[perturbation theory (r2SCAN)] sulvanite Cu3NbTe4 (space group P-43m): ε∞ used in AMSET = 9.4
[DFT-r2SCAN] Sm2PdGa3 (space group Cm) (remark: 4f moments left out): magnetic moment = 0.00 μ_B/atom
[r2SCAN+rVV10] Ga4Te3S (space group P63mc): formation energy from the elements = -0.45 eV/atom
[r2SCAN+rVV10] Li8Pb3 (space group R-3m): average volume per atom = 18.6 Å3/atom; vs measured: volume = 19.03 Å³/atom (diffraction)
[DFT-r2SCAN] AcGe2 (space group I41/amd): formation energy from the elements = -0.71 eV/atom
[DFT-r2SCAN] LiTiO2 (space group I4_1/amd), (001) facet: vacuum work function = 2.27 eV
[DFT-HSE06] AgCuIn2Te2S2 (space group C2): calculated Eg^dir = 0.92 eV
[DFT-r2SCAN] Ti11O18 (space group P1), (10-2) surface: E_surf = 1.21 J m-2